Formula & Space group & Case & Theory & Remark & Volume [Å³ per atom] & measured \\
\hline
Ag1 Ca1 Cl6 Na1 Pb1 & R3 & - & r2SCAN & - & 27 & - \\
Ag2 V3 & I4/mmm & - & r2SCAN & - & 15 & - \\
calcium trisulfide (CaS3) & Aea2 & - & PBEsol+D3(BJ) & - & 20 & - \\
Al1 Pt2 Rh1 & P4/mmm & - & HSE06 & - & 14 & - \\
Cd2HgSe3 & Cc & - & Stillinger-Weber (force field) & - & 28 & - \\
Au1 Ba1 La1 O4 & I4mm & - & r2SCAN & - & 16 & - \\
Nb1 W3 & Pm-3n & - & MACE-MPA-0 (machine-learned potential) & - & 17 & - \\
Ba1 Cl6 Cs2 Sr1 & P4/m & - & PET-OMat-S+D3(BJ) (machine-learned potential) & - & 38 & - \\
LiIrBi2O6 & R3 & - & r2SCAN & - & 13 & - \\
Al2 Ga2 N3 P1 & P3m1 & pressure: 5 GPa & MS2 & - & 12 & - \\
molybdenum mononitride (MoN) & P63/mmc & uniaxially strained by -0.75% along [0001] & PBEsol & - & 10 & unstrained MoN (P63mc): volume = 10.01 Å³/atom (diffraction) \\
AgSbSe & Pnma & - & PBEsol & - & 28 & - \\
CsCaP & P4/nmm & - & PET-MAD-S 1.6 (machine-learned potential) & - & 35 & - \\
TaWMo2N4 & Pmm2 & - & r²SCAN+D3(BJ)-ATM & - & 10 & - \\
Mg3Te2S & Cc & - & r2SCAN & - & 30 & - \\
Hf2N2S & P-3m1 & +1.5% uniaxial strain along [0001] & PBEsol & - & 14 & - \\
Pt1 Rh3 & Cmmm & - & r2SCAN & - & 14 & - \\
Hf1 Mo1 S3 Te1 & P3m1 & pressure: 4 GPa & rev-vdW-DF2 & - & 20 & - \\
Al1 Ba1 O6 Sr1 Ta1 & F-43m & - & PET-OMat-S (machine-learned potential) & - & 13 & - \\
Cd1 Mg1 S1 Se1 & P3m1 & - & r²SCAN+D3(BJ) & - & 25 & - \\
TlMgScCl6 & P312 & - & PBEsol & - & 28 & - \\
CuAlSe2 & P42/m & - & r²SCAN+D4 & - & 25 & CuAlSe2 (I-42d): volume = 21.54 Å³/atom (diffraction) \\
CsNaLiLaI6 & R3 & - & WC & - & 42 & - \\
O2 Rb1 Sc1 & P63/mmc & pressure: 6 GPa & r²SCAN+D3(BJ)-ATM & - & 14 & O2 Rb1 Sc1 (P63/mmc) at ambient pressure: volume = 14.63 Å³/atom (diffraction) \\
Cd3 Hg1 S2 Se2 & R3m & - & Stillinger-Weber (force field) & - & 26 & - \\
Cu1 Ga1 La1 Sr1 & F-43m & - & PBEsol & - & 25 & - \\
Ta1 W2 & Cmcm & - & PBEsol & - & 16 & - \\
C1 Hf1 N3 Ta3 & P3m1 & - & PBEsol & - & 11 & - \\
WPtCu & P4/nmm & - & PET-OMat-S (machine-learned potential) & - & 14 & - \\
Ba2SrRuO6 & I4/m & - & HISS & not the ground state & 15 & - \\
half-Heusler TaIrGe & - & ε_biax = -2% in the (110) plane & SCAN+rVV10 & - & 17 & - \\
NbRu2Al & Fm-3m & +1.5% uniaxial strain along [111] & r2SCAN & - & 15 & unstrained NbRu2Al (Fm-3m): volume = 14.43 Å³/atom (diffraction) \\